Simulation summary

At the DFT (PBEsol) level, the (100) face of ordered Ga<sub>0.2</sub>Al<sub>0.8</sub>P<sub>0.8</sub>As<sub>0.2</sub> in Imm2 (5.8 Å film) shows a calculated E<sub>g</sub>^dir of 0.556 eV.
According to r2SCAN+D3(BJ), a 2D form of SiBiTe<sub>3</sub> in R-3 (2 layers) has a calculated E<sub>g</sub>^dir of 1.535 eV. Experimentally, bulk SiBiTe3 (R-3) has a band gap of 0.25 eV (infrared absorption edge).